orthorhombic CdTe (space group Cmc2₁) by PBE -> mean atomic volume 35.9 Å3/atom; vs experimental value: CdTe (F-43m): volume 34.01 Å³/atom (diffraction)
bcc Na by r2SCAN -> mean atomic volume 37.7 Å3/atom; vs experimental value: volume 37.71 Å³/atom (5 K, diffraction)